Simulation summary

antifluorite Mg2Si, (111) in-plane biaxial strain of +2% | r²SCAN | length of lattice vector a 6.397 Å | density ρ 1.947 g/cm3 | avg. NN distance r_NN 2.727 Å | min. Si–1NN distance 2.727 Å | longest center-to-vertex distance in the Si coordination polyhedron 2.784 Å | relative change in the (111) interplanar spacing -0.757 % [expt.: unstrained Mg2Si (cubic, Fm-3m): a = 6.338 Å; unstrained Mg2Si (fluorite, Fm-3m): density 1.94 g/cm³ (293 K)]
FePd2Pt (space group Fmmm) | r²SCAN | length of lattice vector a 5.468 Å | b-axis lattice constant 5.467 Å | c 7.761 Å | density ρ 13.28 g/cm3 | avg. NN distance r_NN 2.734 Å | average bond length from Pt to its 12 closest atoms 2.737 Å
Sc3InAl2N6 (space group P-3m1, #164) | r²SCAN | length of lattice vector a 3.117 Å | c 15.12 Å | density ρ 5.060 g/cm3 | avg. NN distance r_NN 2.173 Å
t-LaNbO4 | HSE06 | length of lattice vector a 5.394 Å | c 11.63 Å | density ρ 5.805 g/cm3 | avg. NN distance r_NN 1.963 Å | average bond length from La to its 8 closest atoms 2.510 Å [expt.: LaNbO4 (monoclinic, C2/c): density 5.906 g/cm³ (powder, X-ray density, XRD unit cell)]
Co2Zn2Ge (space group P-3m1, #164), uniaxial strain ε = -0.8% along [11-20] | r²SCAN | length of lattice vector a 3.940 Å | c 4.950 Å | density ρ 8.065 g/cm3 | avg. NN distance r_NN 2.393 Å | min. Co–1NN distance 2.340 Å | longest center-to-vertex distance in the Co coordination polyhedron 2.608 Å
TlAsTe2 (space group R3m, #160) | PBEsol | length of lattice vector a 4.149 Å | c 23.86 Å | density ρ 7.486 g/cm3 | avg. NN distance r_NN 2.991 Å
FeAlGe (space group P4/nmm) | r²SCAN | length of lattice vector a 3.939 Å | c 5.449 Å | density ρ 6.107 g/cm3 | avg. NN distance r_NN 2.438 Å | average bond length from Al to its 10 closest atoms 2.646 Å
SrN6 (space group Fddd, #70), pressure: 5 GPa | HSE06 | length of lattice vector a 5.991 Å | b-axis lattice constant 11.43 Å | c 11.16 Å | density ρ 2.984 g/cm3 | avg. NN distance r_NN 1.364 Å | min. Sr–1NN distance 2.589 Å [expt.: SrN6 (Fddd) at ambient pressure: density 2.73 g/cm³; SrN6 (Fddd): a = 6.12, b = 11.546, c = 11.826 Å (single crystal, single-crystal X-ray diffraction, on the paper's own axes)]
In2Al2PAs3 (space group P3m1, #156) | r²SCAN | length of lattice vector a 4.115 Å | c 13.60 Å | density ρ 4.490 g/cm3 | avg. NN distance r_NN 2.491 Å
tetragonal copper nitroprusside (FeCuC5N6O), (001) in-plane biaxial strain of -1.2% | HSE06 | length of lattice vector a 7.018 Å | c 11.07 Å | density ρ 1.703 g/cm3 | avg. NN distance r_NN 1.234 Å | longest center-to-vertex distance in the N coordination polyhedron 1.152 Å | relative change in the (001) interplanar spacing 0.350 %
BaAl2O4 (space group C2, #5), uniaxial strain ε = -3.6% along [001] | PBEsol | length of lattice vector a 9.151 Å | b-axis lattice constant 5.230 Å | c 8.552 Å | density ρ 4.145 g/cm3 | avg. NN distance r_NN 1.881 Å | longest center-to-vertex distance in the Ba coordination polyhedron 3.635 Å [expt.: unstrained BaAl2O4 (P63): density 3.99 g/cm³]
tetragonal zircon BiVO4 (space group I41/amd) | r²SCAN | length of lattice vector a 7.310 Å | c 6.453 Å | density ρ 6.240 g/cm3 | avg. NN distance r_NN 1.830 Å [expt.: a = 7.305, c = 6.463 Å (300 K, synchrotron powder XRD), density 6.25 g/cm³ (dreyerite, X-ray)]
InGaAl2N4 (space group R-3m), -1% biaxial strain in the (0001) plane | r²SCAN | length of lattice vector a 2.969 Å | c 29.75 Å | density ρ 6.461 g/cm3 | avg. NN distance r_NN 2.082 Å | min. N–1NN distance 2.041 Å | longest center-to-vertex distance in the N coordination polyhedron 2.259 Å
CuHg2AlS4 (space group I-4) | r²SCAN | length of lattice vector a 5.649 Å | c 10.94 Å | density ρ 5.900 g/cm3 | avg. NN distance r_NN 2.349 Å
CSi3 (space group P-6m2, #187), (0001) in-plane biaxial strain of +1.5% | r²SCAN | length of lattice vector a 3.473 Å | c 11.64 Å | density ρ 2.629 g/cm3 | avg. NN distance r_NN 2.041 Å | min. C–1NN distance 1.920 Å | longest center-to-vertex distance in the C coordination polyhedron 2.081 Å
Ca2AuCuP2 (space group P-6m2, #187) | r²SCAN | length of lattice vector a 4.150 Å | c 7.920 Å | density ρ 5.659 g/cm3 | avg. NN distance r_NN 2.626 Å
KNaCu2Te2 (space group C2/m) | HSE06 | length of lattice vector a 7.713 Å | b-axis lattice constant 4.454 Å | c 9.315 Å | density ρ 4.611 g/cm3 | avg. NN distance r_NN 2.863 Å | average bond length from Te to its 3 closest atoms 2.573 Å
alpha-NaFeO2-type SrHfN2, (0001) in-plane biaxial strain of +2% | r²SCAN | length of lattice vector a 3.403 Å | c 17.57 Å | density ρ 8.319 g/cm3 | avg. NN distance r_NN 2.369 Å | min. Sr–1NN distance 2.650 Å | longest center-to-vertex distance in the Sr coordination polyhedron 2.650 Å [expt.: unstrained SrHfN2 (R-3m): a = 3.345, c = 17.678 Å (powder X-ray diffraction)]
Cu5In (space group C2/m, #12), (001) in-plane biaxial strain of +1.5% | r²SCAN | length of lattice vector a 4.625 Å | b-axis lattice constant 8.148 Å | c 4.471 Å | density ρ 9.007 g/cm3 | avg. NN distance r_NN 2.577 Å | min. Cu–1NN distance 2.555 Å
Cu2InAlSe4 (space group I-4, #82) | HSE06 | length of lattice vector a 5.733 Å | c 11.38 Å | density ρ 5.193 g/cm3 | avg. NN distance r_NN 2.444 Å | average bond length from Cu to its 4 closest atoms 2.453 Å
tetragonal GeO2, uniaxial strain ε = -2% along [001] | r²SCAN | length of lattice vector a 4.444 Å | c 2.821 Å | density ρ 6.238 g/cm3 | avg. NN distance r_NN 1.864 Å | min. O–1NN distance 1.864 Å | longest center-to-vertex distance in the O coordination polyhedron 1.923 Å [expt.: unstrained GeO2 (P42/mnm): a = 4.396 Å (298 K, X-ray powder diffraction); unstrained GeO2 (α, tetragonal, P42/mnm): density 6.239 g/cm³ (293 K)]
Cu3TaS2Te2 (space group Cmm2, #35), uniaxial strain ε = -3% along [010] | r²SCAN | length of lattice vector a 8.025 Å | b-axis lattice constant 8.049 Å | c 5.720 Å | density ρ 6.211 g/cm3 | avg. NN distance r_NN 2.394 Å | min. S–1NN distance 2.306 Å
Ga4NAs3 (space group Pmm2, #25) | r²SCAN | length of lattice vector a 3.810 Å | b-axis lattice constant 7.683 Å | c 5.304 Å | density ρ 5.536 g/cm3 | avg. NN distance r_NN 2.211 Å
Zr3SSe3Te2 (space group P3m1) | r2SCAN+D3(BJ) | length of lattice vector a 3.823 Å | c 19.05 Å | density ρ 5.493 g/cm3 | avg. NN distance r_NN 2.707 Å
KAuO2 (space group Cmcm, #63) | r²SCAN | length of lattice vector a 4.232 Å | b-axis lattice constant 11.99 Å | c 6.009 Å | density ρ 5.839 g/cm3 | avg. NN distance r_NN 2.172 Å | min. O–1NN distance 2.006 Å [expt.: KAuO2 (Pmmm): density 7.06 g/cm³ (X-ray powder diffraction)]
Ta3Cu2Al3 (space group P3m1, #156) | r²SCAN | length of lattice vector a 4.374 Å | c 7.931 Å | density ρ 9.489 g/cm3 | avg. NN distance r_NN 2.559 Å
rhombohedral Ca3SiO5 (space group R3m) | r²SCAN | length of lattice vector a 7.119 Å | c 25.14 Å | density ρ 3.092 g/cm3 | avg. NN distance r_NN 1.952 Å | min. Si–1NN distance 1.619 Å | longest center-to-vertex distance in the Si coordination polyhedron 1.657 Å [expt.: a = 7.057, c = 24.974 Å (R, single crystal), density 3.139 g/cm³ (hatrurite, 298 K)]
HgB2C8N8 (space group P-3m1, #164), (0001) in-plane biaxial strain of -3% | HSE06+D3 | length of lattice vector a 7.596 Å | c 6.119 Å | density ρ 2.337 g/cm3 | avg. NN distance r_NN 1.257 Å | min. N–1NN distance 1.148 Å | longest center-to-vertex distance in the N coordination polyhedron 1.153 Å [expt.: unstrained HgB2C8N8 (P-3m1): a = 7.817, c = 6.017 Å]
In2GaAl2Sb5 (space group R3m, #160), pressure: 2 GPa | r²SCAN | length of lattice vector a 4.412 Å | c 54.16 Å | density ρ 5.250 g/cm3 | avg. NN distance r_NN 2.677 Å | min. Ga–1NN distance 2.635 Å | longest center-to-vertex distance in the Ga coordination polyhedron 2.678 Å
SnGe5P6 (space group Cm, #8) | r2SCAN+D3(BJ) | length of lattice vector a 6.362 Å | b-axis lattice constant 11.02 Å | c 7.975 Å | density ρ 4.113 g/cm3 | avg. NN distance r_NN 2.355 Å | conventional unit-cell parameter β 105.4 °
chalcostibite CuSbS2 | r2SCAN+D3(BJ) | length of lattice vector a 6.034 Å | b-axis lattice constant 3.766 Å | c 14.37 Å | density ρ 5.072 g/cm3 | avg. NN distance r_NN 2.318 Å [expt.: a = 6.021, b = 3.802, c = 14.501 Å (orthorhombic chalcostibite, powder XRD, on the paper's own axes), density 4.95 g/cm³ (chalcostibite, natural mineral)]
CdTa2O6 (space group C2/m) | r²SCAN | length of lattice vector a 9.972 Å | b-axis lattice constant 3.792 Å | c 7.053 Å | density ρ 7.889 g/cm3 | avg. NN distance r_NN 1.912 Å | conventional unit-cell parameter β 115.8 °